When V2CAl (space group R-3m) (same cell size and shape as V2CSn) is calculated with PBEsol, the ρab (phonon-limited, 300 K) is 51.84 μΩ-cm, the ρc (phonon-limited, 300 K) is 48.54 μΩ-cm, the electron-phonon coupling parameter is 0.719 and the electron mean free path at 300 K is 2.498 nm. Experiment gives unstrained V2CAl (P63/mmc) a resistivity of 80 μΩ cm (polycrystal, 295 K, four-probe) and a resistivity of 25 μΩ cm (300 K). When LaTi2PdAu (space group I4mm) (on the lattice of LaTi2PdRh) is calculated with r2SCAN (remark: without LO-TO splitting), the ω_max(Γ) is 269 1/cm. We ran MACE-MPA-0 (machine-learned potential) on NiFe2ZnN (space group P4/mmm) (remark: without LO-TO splitting) and found that its ω_max(Γ) is 534 1/cm. We ran rVV10 on AgSe2O5 (space group C2/c) and found that its G_Hill is 13.67 GPa, its polycrystalline Young's modulus (Hill) is 34.99 GPa and its Poisson's ratio (Hill) is 0.280. We ran AM05 on Y3CuO6 (space group P2/m) and found that its enthalpy of formation is -2.8 eV atom⁻¹. We ran BLYP on Sc3PtIn2 (space group P4/mmm) and found that its enthalpy of formation is -0.7 eV atom⁻¹. When Al3BSb4 (space group Amm2) is calculated with r2SCAN, the volume per atom is 27 A^3/atom. When In4PAs2Sb (space group P-42m) is calculated with PET-OMAD-S (machine-learned potential), the enthalpy of formation is -0.1 eV atom⁻¹.